[AM05] w-InN, uniaxial [112̄0] strain of -0.8%: volume = 16 Å³/atom; vs measured: unstrained InN (P63mc): volume 15.39 Å³/atom (diffraction)
[r2SCAN] ordered CdS₀.₅Se₀.₅ (R3m, #160), ε_biax = -1.5% in the (0001) plane: lattice constant a = 4.184 Å, lattice constant c = 21.13 Å, density = 5.224 g/cm³, mean distance to the nearest neighbour = 2.563 Å, shortest distance from S to its first shell of neighbours = 2.538 Å, longest distance from S to its first shell of neighbours = 2.557 Å